At the HSE level, Mg2ZnO3 (space group P-6m2, No. 187) shows a calculated maximum gap around the Fermi energy of 3.654 eV and a calculated occupied-unoccupied gap of 3.654 eV.

According to PET-MAD-S 1.6 (machine-learned potential), the IrPt (10-10) surface (space group R-3m, No. 166) (6.3 Å thick layer) has a γ_surf of 2.20 J/m².

At the HSE06@PBE level, the K2NiF4-type Ba2SnO4 (001) surface (13.3 Å thick layer) shows an ionization energy of 5.01 eV.

At the PET-OMAD-S (machine-learned potential) level, Ta2WCN2 (space group Amm2, No. 38) shows a cell volume per atom of 11.3 Å³/atom.

At the GGA-PBEsol level, the Si3Ge2Sn (11-20) surface (space group P3m1, No. 156) (4.0 Å film with H-terminated surfaces) shows a surface energy referenced to the bulk and molecular H2 of 0.224 J/m².

According to r²SCAN, the ordered Mg0.5Zn0.5O (010) surface (space group Pmc21, No. 26) (22.4 Å thick layer) has an electron affinity (EA) of 3.04 eV.

At the revPBE level, the (110) surface of KHg2 (space group Imma) (6.7 Å film) (remark: doubtful) shows a N(E) within ~0.2 eV of E_F of 0.289 states/eV per atom.

According to GGA-PBEsol, a thin film exposing the (10-10) face of Ti (t ≈ 14 Å, outermost Ti atoms replaced with Nb) has a workfunction of 3.91 eV.

At the PW91 level, a sheet of PdNb2S6 shows a N(E) within ~0.4 eV of E_F of 0.170 states/eV per atom.

According to r²SCAN+D3(BJ), an As-on-S substitution (site 2 of 4) in W3MoS4Te4 (space group Pm, No. 6) (substituted fraction x = 1/8) has a N(E) within ~0.4 eV of E_F of 0.235 states/eV per atom.

At the AM05 level, CsRbAg2F6 (space group I422) shows a calculated band gap of 0.00 eV.

According to PBE+D3, ordered MgS0.75Te0.25 (space group Pm, No. 6) (remark: doubtful) has a harmonic mean of the directional hole effective masses of 0.695 m_e.

According to r²SCAN+rVV10, rhombohedral LaGaO3 (space group R-3c) has a cell volume per atom of 11.7 Å³/atom. In experiments on it, the volume is 11.91 Å³/atom (diffraction).

At the GGA-PBEsol level, a S-on-O substitution (site 1 of 3) in ordered Hf0.25Ti0.75O2 (space group C222, No. 21) (substituted fraction x = 1/24) shows a substitution energy of 4.03 eV.

According to GGA-PBE, a N-on-O substitution (4-fold site) in ordered Sn0.5Si0.5O2 (space group Cmmm, No. 65) (6.25% N-doped, +3% (010) epitaxial strain ({110} in tetragonal indexing)) has a lattice parameter a of 6.493 Å, a b of 6.519 Å, a unit cell dimension c of 3.067 Å, a mean distance between the dopant and its 4 nearest neighbours of 2.079 Å and a volume change per atom of 0.387 %.

According to PET-OMat-S (machine-learned potential), KNa2N9 (space group C2/m, No. 12) has an isotropic aggregate V_S of 2.212 km s⁻¹ and a Debye temperature derived from elastic moduli of 287.3 K.

According to GGA-PBEsol, B2 CoAl (space group Pm-3m, No. 221) has a N(E) within ~0.4 eV of E_F of 0.430 states/eV per atom.

At the DFT-LDA level, an isolated sheet of ordered W0.5Mo0.5Se2 (space group Pmma, No. 51) (number of layers: 1) shows an electron affinity (EA) of 4.03 eV.

According to LDA+U, a N-on-O substitution (site 4 of 4) in Cu2InAlO4 (space group P-6m2, No. 187) (N doping level: 12.5%) has a calculated occupied-unoccupied gap of 0.000 eV.

According to HSE06@PBE, a sheet of BN (space group P-6m2) (2 layers) has a calculated min. direct gap of 5.952 eV. When BN (hexagonal (layered), P63/mmc) is measured, the smallest direct gap is 6.42 eV (film, 300 K, photocurrent excitation spectroscopy).

At the PW91 level, tetragonal HfO2 shows a calculated min. direct gap of 4.711 eV. In experiments on HfO2 (monoclinic, P21/c), the smallest direct gap is 5.61 eV (powder, 300 K, diffuse reflectance).

At the GGA-PBEsol level, ordered GeSe1.5S0.5 (space group C2, No. 5) shows a formation energy from the elements of -0.25 eV/atom.

According to GGA-PBE, the ordered Zr0.5Ti0.5Si (100) surface (space group Pmn21, No. 31) (5.6 Å thick layer) has a N(E) within ~0.2 eV of E_F of 0.540 states/eV per atom.

At the GGA-PBE level, the La2YLuO6 (11-20) surface (space group P3m1, No. 156) (3.8 Å thick layer) shows an electron affinity (EA) of 1.64 eV.